CaLaCrMoO6 (space group Pc, monoclinic) by r2SCAN+U → ΔE_f -2.9 eV per atom
Cs3Ag3Bi2 (space group R-3m) by r2SCAN → mass density 6.06 g/cm3, signed distance to the hull of all other phases (positive above) 1 meV per atom, E_coh per atom 2.25 eV per atom
TlSr23Zr4O32 (space group Cmmm) by r2SCAN0 → ΔE_f -3.1 eV per atom
NaAl12 (space group I4/mmm), (100) surface by r2SCAN → surface energy per unit area 0.8 J/m2
V5Sb4 (space group I4/m, tetragonal), nonmagnetic calculation by r2SCAN → calculated band gap E_g 0.0 eV
ordered CuBSe0.5S1.5 (space group C2, monoclinic) by DD-r2SCANH with spin-orbit coupling → excess of the smallest direct bandgap over the fundamental bandgap at the DD-r2SCANH level 0.00 eV
rutile hafnium oxide (space group P4_2/mnm, tetragonal) by r2SCAN → mass density 9.27 g/cm3, signed distance to the hull of all other phases (positive above) 41 meV per atom, E_coh per atom 7.78 eV per atom [measured: HfO2 (monoclinic, P21/c): cohesive energy 7.81 eV per atom (atomization enthalpy at 298 K, thermochemical cycle); HfO2 (phase not stated): density 10.2 g/cm³]
Rb2Ga2Se3 (space group C2/m, monoclinic) by HSE06 → calculated band gap E_g 2.0 eV
Ca2MoO4 (space group Pbca, orthorhombic) by r2SCAN+U+rVV10 → largest site-resolved magnetic moment 1.05 μ_B, magnetic polarization J 0.00 T, min(E_non-FM) − E_FM -46 meV per magnetic atom
Pd2PtCd (space group Cmmm, orthorhombic), (001) surface plane by r2SCAN → electron work function 4.5 eV
Nb5SiB2 T2 phase, (102) surface plane by r2SCAN → surface energy per unit area 2.8 J/m2
La2Ni2In (space group P4/mbm) by r2SCAN+rVV10 → modulus of elasticity in shear 29 GPa, elastic modulus (E) 75 GPa
Y3Sn6N11 (space group P4bm) by HSE06 → calculated min. direct gap 2.06 eV, calculated energy gap including spin-orbit interaction 2.01 eV
Ta4AlC3 (space group P63/mmc) by PBEsol → ΔE_f -0.7 eV per atom
CrB-type molybdenum monoboride by r2SCAN → volume per atom 10 Å3/atom [measured: MoB (I41/amd): volume 10.23 Å³/atom (diffraction)]
NbTe3 (space group Cmcm), (010) surface by r2SCAN+rVV10 → electron work function 5.0 eV
TeO2 (space group P212121) by HSEsol → calculated min. direct gap 4.47 eV, mass density 5.79 g/cm3, signed distance to the hull of all other phases (positive above) 5 meV per atom [measured: TeO2 (alpha-TeO2 (paratellurite), P41212): smallest direct gap 3.79 eV (powder, diffuse reflectance spectroscopy); TeO2 (paratellurite, P41212): density 5.99 g/cm³ (298 K)]
K2PuO4 (space group I4/mmm, tetragonal) by r2SCAN → elongation of the crystal's equilibrium form 1, fraction of the Wulff shape covered by the predominant {hkl} family 57 %, A({001})/A_total from the Wulff construction 56.8 %
MnGaSn (space group I4/mmm) by r2SCAN → compression modulus 66 GPa
Cs3(SH)S (space group P2_1/c, monoclinic) by HSE06 → calculated min. direct gap 2.82 eV, calculated energy gap including spin-orbit interaction 2.82 eV
LaRh2Zn4 (space group I4/mmm, tetragonal) by r2SCAN → mass density 8.82 g/cm3, signed distance to the hull of all other phases (positive above) 155 meV per atom, E_coh per atom 3.38 eV per atom, density of states at the Fermi level 0.44 per eV per atom
Ca3EuO4 (space group R-3m, rhombohedral), (01-18) surface plane by r2SCAN+rVV10 → electron work function 2.2 eV
Ga4GeAs2Te (space group I-42m, tetragonal) by r2SCAN+rVV10 → net magnetization 0.0 μB per atom
AlGeO3 (space group P-31m, trigonal) by PBEsol → compression modulus 136 GPa
TbPd2Ge (space group Pnma, orthorhombic) by RPBE (remark: +0.81 eV on another face) → relative adsorption energy E_ad(H) − E_ad(CO) at the RPBE level 0.54 eV
weberite-type Na2ZnGaF7 by r2SCAN → calculated band gap E_g 4.7 eV
Ca2FeTaO6 (space group P2_1/c, monoclinic), (10-1) surface plane by r2SCAN+U → H adsorption energy at an anion site -1.31 eV
Tl2HfS3 (space group P2_1/m, monoclinic) by HSE06 → calculated band gap E_g 1.6 eV
CuHg2BSe4 (space group I-42m, tetragonal) by r2SCAN+rVV10 → calculated min. direct gap 0.18 eV
CoSn3 (space group Cmce) by r2SCAN → calculated band gap E_g 0.0 eV [measured: CoSn3 (phase not stated): band gap 0 eV (metallic, no gap)]
Fe4Ni5 (space group P4/mmm), (100) surface by r2SCAN → surface energy per unit area 2.6 J/m2
Li2CuAl2 (space group R-3m, rhombohedral) by r2SCAN → ΔE_f -0.3 eV per atom